Ta2Se3 (space group P21/m) (+1% uniaxial strain along [100]) was studied in HSE06, where its calculated band gap equals 0.0 eV.
Ti3AsO2 (space group P-3m1, #164) was studied in OFR2, where its energy of formation equals -1.8 eV/atom.
LaAuZn (space group Pnma, #62) (using the CaAuZn cell parameters) was studied in r²SCAN+SOC, where its density of states within about 0.4 eV of the Fermi level equals 0.594 states/eV per atom.
V3O4Se2 (space group P3m1, #156) was studied in HSE06+D3(BJ) (remark: doubtful), where its energy of formation equals -1.5 eV/atom.
B4P3As (space group Amm2, #38) was studied in r2SCAN, where its energy of formation equals -0.4 eV/atom.
Co2Ru4Ni6Cu3 (space group C2/m) (-1.5% uniaxial strain along [010]) was studied in PET-OMat-S (machine-learned potential), where its volume equals 12 Å³/atom.
Within revTPSS, Sn6SSeTe4 (space group P-3m1, #164) is found to have a volume of 29 Å³/atom.
Within HSE06+D3(BJ), Bi4Te2S (space group R-3m) is found to have a calculated band gap of 0.0 eV.
C11H8BrN3O (space group P-1) (at 3 GPa) was studied in r²SCAN+D3(BJ), where its calculated smallest direct gap equals 2.258 eV.
Within rev-vdW-DF2, ordered W0.75Mo0.25SeTe (space group Cm, #8) (remark: doubtful) is found to have a hole mass (harmonic mean over directions) of 1.310 m_e.
Within PBEsol, ordered PbS0.25Se0.25Te0.5 (space group P4mm, #99) is found to have an energy relative to the P4/mmm order of -20.90 meV/atom.
Measurements on NaTiS2 (R-3m) at ambient pressure find a volume of 17.87 Å³/atom (diffraction). NaTiS2 (space group P-3m1, #164) (P = 10 GPa) was studied in PBEsol, where its volume equals 16 Å³/atom.
UNi4Sn (space group F-43m, #216) was studied in optB88-vdW (remark: doubtful: the cells may be in different spin or electronic states, so their differences needn't come from the stated change), where its net moment equals 0.0 μB/atom.
Within PBEsol, CoRh3Bi4S4 (space group R3, #146) is found to have a calculated band gap of 0.2 eV.
Within HSE06, Ga4Al3P2As5 (space group Imm2) (at 4 GPa) is found to have a calculated band gap of 2.0 eV.
Measurements on Na2C2 (I41/acd) find a formation enthalpy of 4.1 kcal/mol. NaC (space group Fm-3m, #225) was studied in PET-OMat-S (machine-learned potential), where its energy of formation equals 2.4 eV/atom.
Sc3RuIr2Al3 (space group P-62m, #189) was studied in MACE-MPA-0 (machine-learned potential), where its volume equals 17 Å³/atom.
Within MS2, GaAlPAs (space group P3m1) (+1.5% biaxial strain in the (0001) plane) is found to have a calculated band gap of 1.3 eV.
Ni3Pt4Cu (space group P4/mmm) was studied in MACE-MPA-0 (machine-learned potential), where its elastic constant C44 equals 103.4 GPa, its Poisson's ratio (Hill average) equals 0.330, its longitudinal speed of sound in a polycrystal equals 4.462 km/s, its transverse speed of sound in a polycrystal equals 2.248 km/s and its elastic Debye temperature equals 314.9 K.
YScTi2V2Ir4 (space group C222, #21) (-3% isotropic strain within the (001) plane) was studied in LDA, where its density of states within about 0.2 eV of the Fermi level equals 0.677 states/eV per atom.
Ta6ON5 (space group I4/mmm, #139) was studied in HSE06, where its density of states within about 0.4 eV of the Fermi level equals 0.394 states/eV per atom.
CuCr4AlSe8 (space group F-43m) (+1% uniaxial strain along [110]) was studied in PBEsol, where its net moment equals 0.9 μB/atom.
Within MS0, CuW3 (space group Immm, #71) is found to have a density of states within about 0.2 eV of the Fermi level of 0.665 states/eV per atom and a mean Fermi velocity of 4.040 10⁵ m/s.
NaAuO2 (space group Cmcm, #63) (ε = +3% along [010], all other strain components zero) was studied in HSE06@PBE, where its calculated band gap equals 2.9 eV.